Relaxed structures from a DFT study of Cr on Bi's site in SrBi2Ta2O9 (Cmc21)

They can include metastable forms and reference structures, such as a clean host or a free molecule. Learned potentials proposed many of the starting structures, and made any amorphous part.

A periodic cell (Bi35CrO162Sr18Ta36, charge +3), relaxed in r2SCAN:
252
Lattice="12.5713 8.3291 0 12.5713 -8.3291 0 0 0 -16.6749" pbc="T T T"
Bi 7.679 -1.673 -16.637
Cr 5.135 2.454 -16.579
O 4.464 1.041 -16.496
Bi 17.583 -1.19 -16.288
Bi 20.09 1.574 -16.271
Bi 17.557 4.344 -16.297
Bi 7.727 4.575 -16.33
O 10.502 -2.685 -15.526
O 14.73 -2.698 -15.523
O 22.971 0.085 -15.524
O 10.451 2.866 -15.54
O 14.719 2.852 -15.508
O 10.852 -5.479 -15.417
O 14.31 -5.507 -15.381
O 2.06 0.035 -15.45
O 10.891 0.065 -15.399
O 14.288 0.055 -15.405
O 10.891 5.613 -15.411
O 14.241 5.597 -15.421
O 6.146 2.745 -15.293
O 18.901 -2.635 -15.173
O 6.266 -2.526 -15.237
O 18.854 0.138 -15.11
O 18.827 2.914 -15.1
O 8.633 4.586 -14.184
O 12.506 -7.154 -14.091
O 12.599 -1.622 -14.081
O 8.604 -0.96 -14.141
O 16.529 -0.989 -14.127
O 21.182 1.825 -14.099
O 12.568 3.914 -14.086
O 16.517 4.603 -14.123
Ta 10.483 -6.931 -14.003
Sr 12.531 -4.149 -13.972
Ta 10.434 -1.351 -14.023
Ta 14.668 -1.369 -14.004
Ta 2.146 1.422 -13.988
Sr 12.586 1.39 -14.007
Ta 10.494 4.183 -14.02
Ta 14.651 4.189 -14.021
Sr 12.587 6.982 -13.991
O 3.922 1.824 -13.736
Bi 7.577 -4.381 -13.494
Bi 20.094 -1.555 -13.486
Bi 17.584 1.224 -13.522
Bi 17.497 -4.392 -13.361
Bi 4.936 -1.62 -13.448
Bi 7.675 1.196 -13.347
O 10.416 2.705 -12.768
O 14.706 -2.855 -12.746
O 10.442 -2.843 -12.748
O 2.027 -0.065 -12.715
O 23.006 -0.073 -12.731
O 14.686 2.714 -12.734
O 10.846 -5.587 -12.614
O 14.172 -5.587 -12.614
O 10.872 -0.049 -12.634
O 14.288 -0.035 -12.614
O 10.859 5.505 -12.624
O 14.258 5.506 -12.632
O 6.281 -0.109 -12.412
O 6.255 -2.897 -12.339
O 18.817 -2.851 -12.287
O 18.847 -0.083 -12.322
O 6.362 2.713 -12.309
O 18.848 2.671 -12.317
O 16.502 -4.539 -11.378
O 3.933 -1.755 -11.403
O 8.623 1.034 -11.432
O 8.592 -4.525 -11.334
O 12.565 -3.889 -11.294
O 21.172 -1.759 -11.315
O 16.539 1.044 -11.294
O 12.532 1.654 -11.328
O 12.561 7.164 -11.283
Sr 12.549 -6.958 -11.214
Ta 10.444 -4.166 -11.235
Ta 14.603 -4.178 -11.235
Sr 12.561 -1.385 -11.219
Ta 10.541 1.398 -11.228
Ta 14.705 1.382 -11.231
Sr 12.577 4.182 -11.199
Ta 10.451 6.925 -11.227
Ta 14.632 6.942 -11.23
Bi 7.532 -1.291 -10.716
Bi 17.596 -1.243 -10.743
Bi 5.018 1.525 -10.726
Bi 20.11 1.529 -10.746
Bi 7.542 4.328 -10.734
Bi 17.594 4.282 -10.736
O 10.438 -2.686 -9.968
O 14.678 -2.699 -9.961
O 23.024 0.08 -9.959
O 10.426 2.866 -9.973
O 14.663 2.854 -9.959
O 2.116 0.069 -9.948
O 14.252 0.064 -9.852
O 10.859 -5.486 -9.846
O 14.275 -5.498 -9.843
O 10.836 0.073 -9.846
O 10.851 5.604 -9.838
O 14.285 5.605 -9.843
O 6.286 -2.713 -9.557
O 6.276 0.076 -9.588
O 18.872 0.073 -9.553
O 18.834 2.839 -9.551
O 6.291 2.865 -9.557
O 18.828 -2.698 -9.534
O 8.607 -1.026 -8.583
O 3.956 1.755 -8.585
O 12.574 -7.171 -8.527
Ta 10.466 -6.923 -8.454
O 12.55 -1.625 -8.54
Ta 14.667 -1.372 -8.457
O 16.513 -1.005 -8.548
O 21.185 1.773 -8.543
O 12.566 3.925 -8.528
O 8.612 4.546 -8.517
O 16.524 4.532 -8.546
Ta 14.67 -6.929 -8.45
Sr 12.564 -4.155 -8.424
Ta 10.469 -1.381 -8.449
Sr 12.578 1.399 -8.412
Ta 10.465 4.179 -8.445
Ta 14.667 4.178 -8.448
Sr 12.563 6.954 -8.431
Bi 7.55 -4.358 -7.957
Bi 17.621 -4.345 -7.975
Bi 5.005 -1.585 -7.955
Bi 20.125 -1.564 -7.992
Bi 7.555 1.2 -7.973
Bi 17.59 1.227 -8.014
O 10.439 -2.85 -7.177
O 14.667 -2.842 -7.168
O 2.119 -0.065 -7.17
O 23.026 -0.069 -7.178
O 10.467 2.69 -7.186
O 14.694 2.699 -7.175
O 10.865 -5.6 -7.064
O 14.287 -5.597 -7.064
O 10.866 -0.055 -7.067
O 14.264 -0.05 -7.07
O 10.864 5.501 -7.061
O 14.27 5.505 -7.069
O 6.296 -2.867 -6.759
O 18.859 -2.864 -6.785
O 6.29 -0.122 -6.799
O 18.873 -0.075 -6.799
O 6.337 2.695 -6.786
O 18.826 2.676 -6.787
O 8.609 -4.558 -5.779
O 3.948 -1.766 -5.78
O 21.191 -1.768 -5.764
O 8.623 0.996 -5.784
O 16.524 0.968 -5.782
O 12.57 7.183 -5.764
Sr 12.566 -6.948 -5.657
O 16.526 -4.536 -5.713
Ta 10.463 -4.18 -5.675
Ta 14.673 -4.183 -5.672
O 12.554 -3.925 -5.738
Sr 12.588 -1.402 -5.667
Ta 10.469 1.372 -5.674
Ta 14.669 1.38 -5.669
O 12.587 1.622 -5.738
Ta 10.475 6.927 -5.676
Ta 14.658 6.929 -5.675
Sr 12.573 4.152 -5.65
Bi 17.568 -1.15 -5.276
Bi 20.097 1.526 -5.259
Bi 7.596 4.332 -5.287
Bi 7.515 -1.246 -5.246
Bi 5.041 1.553 -5.173
Bi 17.559 4.347 -5.192
O 10.436 -2.705 -4.386
O 14.669 -2.724 -4.38
O 2.056 0.057 -4.379
O 23.044 0.078 -4.392
O 14.71 2.844 -4.391
O 10.457 2.851 -4.411
O 10.857 -5.499 -4.282
O 14.241 -5.513 -4.287
O 10.895 0.046 -4.288
O 14.294 0.033 -4.282
O 10.892 5.609 -4.294
O 14.273 5.598 -4.297
O 6.296 -2.71 -3.996
O 18.844 -2.697 -4.047
O 6.289 0.068 -4.002
O 18.876 0.061 -4.024
O 18.814 2.833 -4.036
O 6.302 2.94 -4.043
O 3.943 1.75 -3.124
O 12.583 -1.656 -2.955
O 16.555 -1.087 -3.011
O 21.18 1.769 -3.021
O 12.585 3.918 -2.979
O 8.638 4.586 -3.03
O 16.521 4.578 -2.992
O 12.546 -7.141 -2.907
Ta 10.467 -6.931 -2.902
Sr 12.564 -4.179 -2.91
Ta 10.542 -1.377 -2.897
Ta 14.701 -1.379 -2.894
O 8.664 -0.956 -2.923
Ta 2.125 1.405 -2.899
Sr 12.595 1.412 -2.879
Ta 10.469 4.184 -2.904
Ta 14.663 4.195 -2.885
Sr 12.585 6.968 -2.892
Bi 17.668 -4.105 -2.751
Bi 7.524 -4.45 -2.549
Bi 20.138 -1.525 -2.484
Bi 5.023 -1.573 -2.417
Bi 7.65 0.998 -2.365
Bi 17.607 1.182 -2.392
O 14.756 -2.864 -1.601
O 10.494 -2.835 -1.595
O 2.098 -0.068 -1.606
O 22.972 -0.072 -1.621
O 10.463 2.704 -1.631
O 14.702 2.713 -1.613
O 10.816 -5.573 -1.487
O 14.346 -5.588 -1.495
O 14.294 -0.059 -1.512
O 10.925 -0.04 -1.515
O 10.883 5.505 -1.516
O 14.24 5.521 -1.511
O 18.892 -2.918 -1.341
O 6.08 2.612 -1.287
O 18.856 2.648 -1.251
O 6.32 -2.952 -1.25
O 6.449 -0.335 -1.206
O 18.896 -0.123 -1.212
O 3.929 -1.855 -0.257
O 8.656 0.935 -0.269
O 12.632 -3.925 -0.17
O 21.205 -1.837 -0.224
O 16.538 0.994 -0.228
O 12.597 1.631 -0.183
O 12.534 7.213 -0.195
Sr 12.581 -6.938 -0.088
O 8.55 -4.373 -0.135
Ta 10.397 -4.181 -0.111
Ta 14.544 -4.15 -0.108
Ta 2.13 -1.379 -0.11
Sr 12.567 -1.358 -0.076
Ta 10.475 1.378 -0.124
Ta 14.68 1.381 -0.118
Sr 12.575 4.15 -0.116
Ta 10.538 6.949 -0.122
O 16.587 -4.609 -0.029

A periodic cell (Bi35CrO162Sr18Ta36, charge +1, atomic moments summing to 1.8 μB), relaxed in r2SCAN:
252
Lattice="12.5713 8.3291 0 12.5713 -8.3291 0 0 0 -16.6749" pbc="T T T"
Cr 6.703 1.415 -16.517
Bi 7.615 -1.515 -16.333
Bi 17.643 -1.276 -16.315
Bi 20.132 1.535 -16.265
Bi 17.597 4.276 -16.292
Bi 7.742 4.477 -16.273
O 10.431 -2.674 -15.544
O 14.649 -2.689 -15.514
O 2.128 0.062 -15.481
O 23.028 0.106 -15.532
O 14.642 2.843 -15.515
O 10.479 2.913 -15.518
O 10.845 -5.479 -15.384
O 14.361 -5.492 -15.39
O 6.396 0.09 -15.354
O 10.773 0.079 -15.391
O 14.234 0.065 -15.415
O 10.911 5.632 -15.391
O 14.27 5.605 -15.405
O 6.581 2.757 -15.212
O 6.317 -2.742 -15.117
O 18.904 -2.688 -15.134
O 18.873 0.071 -15.103
O 18.835 2.829 -15.09
O 12.552 -7.151 -14.102
O 12.546 -1.608 -14.108
O 8.595 -1.097 -14.061
O 16.507 -1.002 -14.131
O 21.197 1.761 -14.105
O 12.574 3.921 -14.065
O 16.524 4.538 -14.129
O 8.666 4.628 -14.124
Ta 10.503 -6.931 -14.001
Sr 12.586 -4.162 -13.997
Ta 10.466 -1.393 -13.999
Ta 14.664 -1.369 -14.025
Ta 2.182 1.418 -14.009
Sr 12.563 1.39 -13.987
Ta 10.517 4.197 -13.991
Ta 14.665 4.177 -14.012
Sr 12.6 6.99 -13.991
O 3.983 1.761 -13.818
Bi 17.688 -4.555 -13.653
Bi 7.569 -4.388 -13.484
Bi 5.002 -1.604 -13.475
Bi 20.116 -1.567 -13.497
Bi 17.601 1.192 -13.54
Bi 7.679 1.124 -13.411
O 10.481 -2.878 -12.748
O 14.641 -2.828 -12.736
O 2.06 -0.066 -12.729
O 23.048 -0.09 -12.739
O 10.423 2.699 -12.749
O 14.69 2.705 -12.732
O 10.868 -5.61 -12.604
O 14.222 -5.589 -12.631
O 10.857 -0.057 -12.619
O 14.256 -0.04 -12.631
O 10.906 5.507 -12.596
O 14.267 5.5 -12.63
O 6.285 -0.136 -12.352
O 6.285 -2.912 -12.319
O 18.842 -2.895 -12.336
O 18.858 -0.103 -12.316
O 6.398 2.646 -12.332
O 18.841 2.652 -12.311
O 16.531 -4.563 -11.44
O 3.95 -1.764 -11.417
O 8.623 -4.552 -11.335
Ta 14.694 -4.188 -11.263
O 12.567 -3.926 -11.272
O 21.199 -1.767 -11.319
O 8.635 0.986 -11.339
O 16.52 1 -11.325
O 12.549 1.641 -11.321
O 12.587 7.182 -11.27
Sr 12.586 -6.943 -11.219
Ta 10.485 -4.182 -11.224
Sr 12.578 -1.414 -11.214
Ta 10.511 1.384 -11.213
Ta 14.686 1.367 -11.236
Sr 12.589 4.164 -11.188
Ta 10.475 6.929 -11.223
Ta 14.656 6.939 -11.236
Bi 17.605 -1.253 -10.768
Bi 5.031 1.546 -10.776
Bi 7.531 4.331 -10.79
Bi 7.541 -1.273 -10.717
Bi 20.106 1.524 -10.739
Bi 17.599 4.287 -10.738
O 10.441 -2.681 -9.975
O 14.715 -2.713 -9.959
O 2.15 0.065 -9.951
O 23.03 0.088 -9.965
O 14.677 2.84 -9.955
O 10.447 2.866 -9.963
O 14.305 -5.503 -9.856
O 14.255 0.047 -9.852
O 10.868 -5.495 -9.827
O 10.879 0.064 -9.831
O 10.875 5.612 -9.829
O 14.302 5.602 -9.847
O 18.839 -2.704 -9.558
O 6.272 0.085 -9.58
O 18.867 0.064 -9.551
O 18.841 2.844 -9.55
O 6.291 2.868 -9.582
O 6.28 -2.705 -9.548
O 8.618 -1.016 -8.561
O 3.966 1.768 -8.571
O 12.588 -7.178 -8.536
Ta 10.476 -6.93 -8.453
Ta 14.687 -6.924 -8.457
O 12.568 -1.64 -8.526
Ta 10.474 -1.384 -8.452
Ta 14.675 -1.381 -8.459
O 16.521 -1.001 -8.545
O 21.194 1.768 -8.533
O 12.58 3.923 -8.526
O 16.526 4.526 -8.547
O 8.621 4.562 -8.523
Sr 12.592 -4.163 -8.444
Sr 12.58 1.399 -8.412
Ta 10.462 4.184 -8.445
Ta 14.671 4.171 -8.448
Sr 12.582 6.952 -8.43
Bi 7.538 -4.377 -7.962
Bi 17.6 -4.339 -8.006
Bi 4.995 -1.59 -7.967
Bi 20.116 -1.582 -7.987
Bi 7.519 1.197 -7.994
Bi 17.582 1.178 -7.967
O 10.451 -2.863 -7.191
O 14.693 -2.846 -7.171
O 2.131 -0.069 -7.173
O 23.041 -0.084 -7.19
O 10.458 2.694 -7.186
O 14.692 2.702 -7.167
O 10.883 -5.615 -7.06
O 14.29 -5.601 -7.065
O 10.864 -0.056 -7.058
O 14.273 -0.051 -7.067
O 10.886 5.496 -7.056
O 14.276 5.504 -7.067
O 6.268 -2.897 -6.769
O 18.827 -2.865 -6.787
O 6.262 -0.118 -6.814
O 18.872 -0.105 -6.765
O 6.288 2.685 -6.813
O 18.835 2.664 -6.766
O 8.623 -4.555 -5.777
O 16.521 -4.553 -5.756
O 12.576 -3.926 -5.764
O 3.947 -1.783 -5.776
O 21.201 -1.778 -5.782
O 16.519 0.986 -5.778
O 12.579 7.189 -5.754
Sr 12.582 -6.948 -5.653
Ta 10.478 -4.189 -5.681
Ta 14.668 -4.175 -5.669
Sr 12.572 -1.395 -5.658
O 8.612 1.003 -5.724
Ta 10.461 1.374 -5.677
Ta 14.675 1.377 -5.665
O 12.583 1.638 -5.74
Sr 12.575 4.155 -5.652
Ta 10.476 6.93 -5.677
Ta 14.668 6.932 -5.673
Bi 7.519 -1.31 -5.282
Bi 17.608 -1.247 -5.218
Bi 20.098 1.545 -5.216
Bi 4.993 1.598 -5.236
Bi 7.55 4.339 -5.216
Bi 17.579 4.334 -5.163
O 10.479 -2.704 -4.416
O 14.644 -2.694 -4.383
O 2.099 0.071 -4.389
O 23.029 0.088 -4.409
O 10.464 2.857 -4.404
O 14.725 2.852 -4.377
O 10.882 -5.494 -4.281
O 14.259 -5.497 -4.283
O 10.885 0.07 -4.282
O 14.26 0.053 -4.276
O 10.891 5.62 -4.283
O 14.266 5.599 -4.286
O 6.269 0.06 -4.074
O 6.289 -2.695 -3.997
O 18.86 -2.681 -4.026
O 18.872 0.067 -3.998
O 6.353 2.798 -4.036
O 18.831 2.833 -3.988
O 8.614 -1.011 -3.146
O 3.949 1.77 -3.059
O 16.514 -1.026 -2.962
O 21.199 1.795 -2.982
O 12.572 3.922 -2.962
O 8.627 4.563 -3.041
O 12.572 -7.168 -2.949
Ta 10.486 -6.928 -2.897
Ta 14.685 -6.923 -2.89
Sr 12.577 -4.142 -2.864
O 12.522 -1.578 -2.928
Ta 10.467 -1.385 -2.915
Ta 14.675 -1.364 -2.892
Sr 12.554 1.403 -2.885
Ta 10.474 4.193 -2.902
Ta 14.667 4.197 -2.881
O 16.519 4.628 -2.934
Sr 12.579 6.966 -2.871
Bi 7.628 1.144 -2.787
Bi 20.111 -1.585 -2.464
Bi 7.588 -4.425 -2.415
Bi 5.078 -1.573 -2.354
Bi 17.635 1.187 -2.429
Bi 17.608 -4.414 -2.291
O 10.422 -2.851 -1.636
O 14.597 -2.818 -1.612
O 2.125 -0.066 -1.612
O 23.026 -0.08 -1.635
O 10.411 2.717 -1.628
O 14.651 2.719 -1.592
O 10.868 -5.605 -1.5
O 14.308 -5.582 -1.501
O 10.69 -0.034 -1.484
O 14.25 -0.018 -1.502
O 10.868 5.503 -1.5
O 14.245 5.519 -1.502
O 6.323 2.488 -1.274
O 6.356 -2.863 -1.166
O 18.906 -2.914 -1.228
O 6.586 -0.074 -1.242
O 18.876 -0.128 -1.222
O 18.853 2.664 -1.212
O 16.553 -4.331 -0.278
O 8.613 -4.534 -0.22
O 12.554 -3.938 -0.17
O 3.952 -1.823 -0.248
O 21.216 -1.752 -0.163
O 16.535 1.031 -0.176
O 12.469 1.625 -0.188
O 12.578 7.212 -0.185
Sr 12.602 -6.922 -0.075
Ta 10.484 -4.182 -0.114
Ta 14.713 -4.163 -0.118
Ta 2.127 -1.383 -0.107
Sr 12.545 -1.401 -0.104
Ta 10.503 1.423 -0.104
Ta 14.719 1.365 -0.12
Sr 12.585 4.174 -0.096
Ta 10.511 6.954 -0.11
O 8.486 1.296 -0.011

A periodic cell (Bi35CrO162Sr18Ta36, charge -1, atomic moments summing to 3.4 μB), relaxed in r2SCAN:
252
Lattice="12.5713 8.3291 0 12.5713 -8.3291 0 0 0 -16.6749" pbc="T T T"
Cr 5.925 1.427 -16.456
Bi 7.588 -1.278 -16.275
Bi 17.614 -1.236 -16.325
Bi 20.126 1.558 -16.293
Bi 7.572 4.343 -16.301
Bi 17.602 4.322 -16.307
O 10.464 -2.694 -15.53
O 14.673 -2.695 -15.518
O 2.129 0.064 -15.489
O 23.029 0.077 -15.523
O 10.459 2.857 -15.52
O 14.685 2.853 -15.524
O 10.865 -5.498 -15.4
O 14.361 -5.5 -15.385
O 10.881 0.052 -15.399
O 14.265 0.051 -15.402
O 10.89 5.607 -15.404
O 14.262 5.605 -15.403
O 6.318 -2.714 -15.111
O 18.849 -2.696 -15.134
O 6.3 0.031 -15.096
O 18.874 0.082 -15.119
O 6.398 2.821 -15.101
O 18.845 2.853 -15.105
O 12.561 -7.164 -14.096
O 12.574 -1.641 -14.083
O 8.634 -1.053 -14.122
O 16.523 -1.001 -14.12
O 21.203 1.769 -14.121
O 12.575 3.914 -14.085
O 16.523 4.543 -14.139
O 8.64 4.569 -14.113
Ta 10.492 -6.931 -14.009
Sr 12.586 -4.174 -13.998
Ta 10.493 -1.384 -14.01
Ta 14.68 -1.381 -14.013
Ta 2.173 1.409 -14.003
Sr 12.573 1.397 -13.992
Ta 10.486 4.182 -14.012
Ta 14.676 4.181 -14.016
Sr 12.584 6.973 -13.988
O 3.973 1.757 -13.822
Bi 17.62 -4.477 -13.647
Bi 5.059 -1.527 -13.563
Bi 7.55 -4.351 -13.518
Bi 20.102 -1.59 -13.526
Bi 7.56 1.198 -13.538
Bi 17.605 1.201 -13.538
O 10.465 -2.863 -12.744
O 14.69 -2.858 -12.739
O 2.065 -0.085 -12.733
O 23.035 -0.084 -12.74
O 10.453 2.697 -12.741
O 14.692 2.695 -12.747
O 10.868 -5.606 -12.617
O 14.226 -5.6 -12.619
O 10.873 -0.056 -12.622
O 14.265 -0.057 -12.625
O 10.886 5.497 -12.62
O 14.271 5.493 -12.621
O 6.305 -2.862 -12.343
O 18.831 -2.894 -12.348
O 6.282 -0.097 -12.331
O 18.87 -0.099 -12.334
O 6.335 2.672 -12.33
O 18.84 2.681 -12.33
O 8.624 -4.551 -11.331
O 16.512 -4.594 -11.314
O 12.561 -3.916 -11.291
O 3.951 -1.764 -11.338
O 21.196 -1.78 -11.342
O 8.629 0.993 -11.315
O 16.519 0.996 -11.342
O 12.573 1.632 -11.309
O 12.565 7.173 -11.286
Sr 12.572 -6.959 -11.222
Ta 10.478 -4.178 -11.23
Ta 14.681 -4.195 -11.245
Sr 12.578 -1.405 -11.209
Ta 10.474 1.376 -11.23
Ta 14.675 1.374 -11.237
Sr 12.574 4.156 -11.205
Ta 10.472 6.926 -11.232
Ta 14.676 6.931 -11.238
Bi 17.604 -1.232 -10.77
Bi 5.02 1.572 -10.79
Bi 7.521 4.332 -10.789
Bi 17.604 4.354 -10.766
Bi 7.544 -1.211 -10.748
Bi 20.108 1.562 -10.748
O 10.447 -2.696 -9.961
O 14.689 -2.706 -9.965
O 2.115 0.072 -9.957
O 23.018 0.074 -9.961
O 10.46 2.851 -9.959
O 14.689 2.851 -9.964
O 10.873 -5.504 -9.84
O 14.253 -5.506 -9.842
O 10.884 0.052 -9.841
O 14.269 0.05 -9.846
O 10.868 5.6 -9.84
O 14.271 5.601 -9.845
O 6.301 -2.686 -9.554
O 18.84 -2.693 -9.565
O 6.27 0.089 -9.552
O 18.868 0.082 -9.561
O 6.293 2.866 -9.572
O 18.837 2.868 -9.557
O 16.523 -1.009 -8.557
O 3.943 1.779 -8.557
O 21.193 1.775 -8.553
O 16.523 4.551 -8.558
O 12.566 -7.192 -8.524
Ta 10.472 -6.93 -8.454
Ta 14.671 -6.925 -8.458
O 12.573 -1.637 -8.525
Ta 10.473 -1.374 -8.454
Ta 14.676 -1.381 -8.46
O 8.626 -1.001 -8.549
O 12.574 3.919 -8.524
Ta 10.463 4.179 -8.453
Ta 14.675 4.179 -8.457
O 8.621 4.549 -8.541
Sr 12.573 -4.154 -8.437
Sr 12.577 1.399 -8.429
Sr 12.573 6.947 -8.436
Bi 7.535 -4.349 -7.973
Bi 17.6 -4.345 -7.995
Bi 5.032 -1.562 -7.976
Bi 20.11 -1.575 -7.98
Bi 7.533 1.213 -7.987
Bi 17.6 1.199 -7.973
O 10.458 -2.856 -7.184
O 14.69 -2.859 -7.184
O 2.116 -0.076 -7.18
O 23.027 -0.08 -7.183
O 10.455 2.695 -7.183
O 14.689 2.696 -7.186
O 10.876 -5.609 -7.062
O 14.262 -5.609 -7.062
O 10.879 -0.055 -7.061
O 14.273 -0.057 -7.066
O 10.879 5.496 -7.062
O 14.271 5.498 -7.064
O 6.299 -2.87 -6.774
O 18.838 -2.873 -6.784
O 6.276 -0.096 -6.777
O 18.873 -0.099 -6.775
O 6.299 2.688 -6.798
O 18.84 2.679 -6.776
O 8.626 -4.554 -5.775
O 16.52 -4.563 -5.779
O 3.948 -1.774 -5.776
O 21.198 -1.769 -5.784
O 8.622 1 -5.766
O 16.522 1.001 -5.777
O 12.573 7.186 -5.752
Ta 10.475 -4.178 -5.676
Ta 14.674 -4.179 -5.675
O 12.573 -3.92 -5.748
Sr 12.575 -1.397 -5.655
Ta 10.469 1.377 -5.678
Ta 14.676 1.378 -5.675
O 12.574 1.634 -5.747
Sr 12.575 4.154 -5.654
Ta 10.473 6.928 -5.677
Ta 14.672 6.931 -5.676
Sr 12.574 -6.951 -5.65
Bi 7.536 -1.23 -5.201
Bi 17.606 -1.222 -5.189
Bi 5.03 1.578 -5.201
Bi 20.107 1.568 -5.192
Bi 7.543 4.338 -5.2
Bi 17.595 4.355 -5.176
O 10.453 -2.699 -4.408
O 14.688 -2.698 -4.407
O 2.11 0.074 -4.398
O 23.035 0.078 -4.404
O 10.457 2.854 -4.403
O 14.696 2.857 -4.403
O 10.882 -5.498 -4.283
O 14.266 -5.498 -4.281
O 10.873 0.057 -4.284
O 14.266 0.056 -4.286
O 10.881 5.607 -4.284
O 14.264 5.606 -4.287
O 6.294 -2.676 -3.988
O 18.862 -2.674 -4.011
O 6.275 0.087 -3.994
O 18.869 0.094 -3.995
O 6.338 2.837 -4.016
O 18.844 2.874 -3.993
O 12.58 -7.177 -2.961
O 12.562 -1.624 -2.985
O 8.622 -1.01 -3.008
O 16.519 -1.009 -2.989
O 3.953 1.771 -3.041
O 21.201 1.781 -2.998
O 12.572 3.916 -2.971
O 8.629 4.553 -3.004
O 16.518 4.574 -2.986
Ta 10.478 -6.926 -2.895
Ta 14.686 -6.925 -2.891
Sr 12.582 -4.152 -2.862
Ta 10.474 -1.376 -2.899
Ta 14.668 -1.374 -2.898
Sr 12.569 1.399 -2.874
Ta 10.476 4.18 -2.896
Ta 14.671 4.188 -2.89
Sr 12.577 6.959 -2.871
Bi 7.558 1.225 -2.509
Bi 7.544 -4.341 -2.408
Bi 20.121 -1.567 -2.424
Bi 5.031 -1.54 -2.364
Bi 17.603 1.209 -2.406
Bi 17.594 -4.36 -2.341
O 10.465 -2.858 -1.631
O 14.627 -2.84 -1.627
O 2.125 -0.079 -1.621
O 23.033 -0.081 -1.631
O 10.453 2.697 -1.626
O 14.687 2.701 -1.626
O 10.881 -5.612 -1.503
O 14.303 -5.601 -1.497
O 10.864 -0.057 -1.502
O 14.262 -0.05 -1.511
O 10.883 5.498 -1.505
O 14.257 5.503 -1.504
O 6.317 -2.85 -1.204
O 18.858 -2.854 -1.219
O 18.88 -0.093 -1.221
O 6.288 -0.031 -1.183
O 6.358 2.697 -1.248
O 18.846 2.688 -1.213
O 16.553 -4.362 -0.281
O 8.629 -4.545 -0.223
O 12.572 -3.946 -0.173
O 3.941 -1.818 -0.231
O 21.206 -1.766 -0.22
O 8.618 1.015 -0.179
O 16.517 1.005 -0.228
O 12.571 1.633 -0.191
O 12.581 7.201 -0.189
Sr 12.595 -6.933 -0.075
Ta 10.485 -4.18 -0.117
Ta 14.719 -4.174 -0.116
Ta 2.107 -1.385 -0.106
Sr 12.579 -1.412 -0.099
Ta 10.463 1.375 -0.113
Ta 14.668 1.374 -0.118
Sr 12.576 4.154 -0.095
Ta 10.48 6.934 -0.116
